Computed values

crystal, symmetry, system, experimental value, method, remark, result
CoPd3Si4, Pm, under biaxial strain of +2.4% in the (001) plane, -, GGA-PBEsol, -, total DOS at the Fermi energy 0.272 states/eV per atom; strain-induced change in total energy 12.18 meV per atom; mean in-plane stress σ∥ (positive = tensile) 5.819 GPa
Se4WZr, P2/m, -, -, revPBE, -, computed electronic band gap 0.00 eV
ordered PbSe0.5Te0.5, P2/m, P2/m ordering, -, DFT-LDA, doubtful: it includes the strain energy of another functional's geometry, E − E(Pm ordering) 0.035 meV per atom
S2Se2SnV, P-6m2, -, -, optB88-vdW, doubtful: it includes the strain energy of another functional's geometry, formation energy from the elements -0.43 eV per atom
HfZrGe2O8, I-4m2, -3% biaxial strain in the (001) plane, -, GGA-PBEsol, -, cell parameter a 6.477 Å; c lattice constant 6.388 Å; ρ_calc 6.728 g/cc; avg. NN distance rNN 1.790 Å; shortest bond length from Ge to its first coordination sphere 1.738 Å; d_max from Ge to its first coordination shell 1.739 Å
ordered Cd0.5Zn0.5S, P-4m2, under biaxial strain of +2.25% in the (001) plane, -, GGA-PBEsol, -, strain-induced change in total energy 4.318 meV per atom; mean in-plane stress σ∥ (positive = tensile) 1.438 GPa
tetragonal Si2W, -, uniaxial [100] strain of -0.75%, -, PET-OMAD-S (machine-learned potential), -, strain-induced change in total energy 0.799 meV per atom; uniaxial stress (tension positive) -2.578 GPa
In2CH2, I-4m2, -, -, SCAN, -, computed electronic band gap 0.70 eV
CuRh, P63/mmc, fixed CoCu cell, -, r2SCAN+rVV10, -, avg. Fermi velocity vF 3.897 10⁵ m/s; highest spin moment of any atom 0.388 μB
Ag3SnP7, P21/m, -, -, r2SCAN meta-GGA, -, directionally averaged hole effective mass (harmonic mean) 0.572 m_e
In, Im-3m, -, In (I4/mmm): volume = 26.14 Å³/atom (diffraction), GGA-PBE, -, cell volume per atom 27.7 Å³ per atom
Co4Fe3Pd4Pt, Pmm2, under biaxial strain of -2.25% in the (010) plane, -, GGA-PBEsol, -, d_max from Pd to its first coordination shell 2.649 Å; out-of-plane strain ε⊥ for the (010) orientation 2.645 %